{"compound": "trigonal K3ScV2O8", "space_group": "P-3m1", "method": "PBE", "density [g cm⁻³]": 2.93, "energy relative to the most stable decomposition products [meV atom⁻¹]": -22, "atomisation energy per atom [eV atom⁻¹]": 5.61}
{"compound": "rhombohedral Ba3Ho4O9", "space_group": "R32", "method": "PBEsol", "cell volume per atom [Å3/atom]": 16.5, "observed": "Ba3Ho4O9 (R3): volume 16.86 Å³/atom (diffraction)"}
{"compound": "Cs3Ca2Br7", "space_group": "I4/mmm", "method": "r2SCAN0", "cell volume per atom [Å3/atom]": 39.5}
{"compound": "tetragonal Sr2Ag2NiO2Se2", "space_group": "I4/mmm", "method": "r2SCAN linear response", "energy width of the spin-wave dispersion from a linear-response (LR) calculation [meV]": 100, "θ_CW (linear response) [K]": -344, "spin-wave speed c from linear-response exchange parameters [km/s]": 44.8, "mean-field Néel temperature T_N from linear-response theory [K]": 351}